Computed values

compound  space group  case  theory  remark  result  experiment
In₃GaSb₄  Cm  -1.5% isotropic strain within the (001) plane  PBE  -  average volume per atom 34.3 Å³/atom  -
In₂Ga₃AlP₆  Cm  -  r2SCAN  -  average volume per atom 20.4 Å³/atom  -
Ge  P43212  +1.5% uniaxial strain along [110]  PBE  -  average volume per atom 21.8 Å³/atom  unstrained Ge (P43212): volume = 20.45 Å³/atom (diffraction)
diphosphorus triselenide (P₂Se₃)  -  nanosheet, +1% in-plane uniaxial strain perpendicular to the shortest lattice vector  PBE  -  calculated minimum direct band gap 1.968 eV  -
InBN₂  P3m1  -  PBE+SOC  -  directionally averaged hole effective mass (harmonic mean) 0.389 m_e  -
PtCu  P3m1  -  revPBE  -  DOS near EF (about ±0.2 eV) 0.544 states/eV per atom  -
fcc nickel  -  under uniaxial strain of -2.25% in the [110] direction  RPBE  -  calculated band gap 0.00 eV  unstrained Ni (Fm-3m): band gap = 0 eV (a metal, no gap)
cesium lead fluoride (CsPbF₃)  R3c  -  PBEsol  doubtful  unit cell dimension c 16.21 angstrom; average nearest-neighbor distance 2.504 angstrom  a = 6.85, c = 16.12 Å (neutron powder diffraction)
PdNiAg₂  Pmmm  +1.6% isotropic strain within the (010) plane  EAM (force field)  -  average volume per atom 15.2 Å³/atom  -
LiMg₁₄Hf  Amm2  -  PBEsol  -  calculated band gap 0.00 eV  -
FePtNi₂  Pmm2  -1.5% isotropic strain within the (001) plane  EAM (force field)  -  average volume per atom 11.6 Å³/atom  -
RbHg4As3  P4/mmm  on the lattice of CsHg4As3  PBE  -  average nearest-neighbor distance 2.962 angstrom  -
IrCoNi₂Al₄  Pmmm  -  r2SCAN  doubtful: it includes the strain energy of another functional's geometry  formation energy from the elements -0.74 eV per atom  -
niobium iron antimonide (NbFeSb)  F4̄3m  -  WC  -  VRH shear modulus G 85.76 GPa; isotropic Young's modulus in the Voigt–Reuss–Hill (VRH) scheme 222.3 GPa; C11 340.1 GPa; C12 102.6 GPa; C44 68.81 GPa  -
Hf₂Ta₃NbC₆  Pm  -  MACE-MPA-0 (machine-learned potential)  -  average volume per atom 11.6 Å³/atom  -
InAl₃P₄  P3m1  biaxially strained by +3% in the (112̄0) plane, cell otherwise fixed  PBE  -  directionally averaged hole effective mass (harmonic mean) 0.330 m_e; energy relative to the unstrained structure 21.30 meV/atom; average in-plane stress (tensile positive) 4.910 GPa  -
rubidium hexafluorostannate (Rb₂SnF₆)  P3̄m1  -  HSE06@PBE  -  calculated band gap 7.48 eV  -
CoPt  Pm-3m  -  PBEsol  doubtful: the cell is unstable against strain in DFT  C11 126.0 GPa; C12 295.8 GPa; C44 141.1 GPa  -
KYAg₈  C2/m  -  PBEsol  -  DOS near EF (about ±0.2 eV) 0.336 states/eV per atom  -
CuInSi  I4mm  -  LDA  doubtful: it includes the strain energy of another functional's geometry  formation energy from the elements 0.25 eV per atom  -
GeSi11  P-4m2  +2.4% biaxial strain in the (001) plane  HSEsol  doubtful: the step to a band edge, which was taken from another method's bands, may not hold here  calculated band gap 0.68 eV  -
PbMgSSe  Pm  under 1 GPa  rev-vdW-DF2  -  cell length a 4.107 angstrom; unit-cell parameter b 4.082 angstrom; unit cell dimension c 11.55 angstrom; ρ 5.874 g/cm³; average nearest-neighbor distance 2.733 angstrom; smallest first-neighbour distance of magnesium 2.574 angstrom  -
Cu₂InAlTe₄  I4̄  under uniaxial strain of -1.2% in the [110] direction  PET-OMAD-S (machine-learned potential)  -  average volume per atom 28.2 Å³/atom  -
K₂Cu₂Cl₃Br₃  Cm  -  PET-OMat-S (machine-learned potential)  -  formation energy from the elements -1.11 eV per atom  -
Sc₄In₃GaN₈  Pm  -  PBE0  -  calculated minimum direct band gap 3.039 eV  -
LaScY2O6  R3  -  r2SCAN+rVV10  -  directionally averaged hole effective mass (harmonic mean) 1.673 m_e  -
CsTlCl₂  P3̄m1  with the lattice vectors of CsTlBr₂  PET-MAD-S 1.6 (machine-learned potential)  without LO-TO splitting  ω_max(Γ) 124 cm^-1  -
MgScGaO₄  R3m  ε = +4.5% along [0001], all other strain components zero  TPSS  -  calculated band gap 2.88 eV  -
YAl₄N₅  I4/mmm  -  AM05  -  average volume per atom 9.9 Å³/atom  -
layered hexagonal aluminum nitride  -  -  PBE  -  transverse sound velocity vt of the polycrystalline aggregate 6.017 km s⁻¹; Debye temperature (elastic) 924.8 K  AlN (P63mc): transverse speed of sound = 6.27 km/s (ceramic, hot pressed, 1% porosity); AlN (wurtzite, P63mc): Debye temperature = 1150 K
corundum-type In2O3  R-3c  -  r2SCAN+D3(BJ)  -  calculated band gap 1.53 eV  optical gap = 3.7 eV (corundum (α))
Y2Sc5GaN8  P4/mmm  -  r2SCAN  without LO-TO splitting  ω_max(Γ) 655 cm^-1  -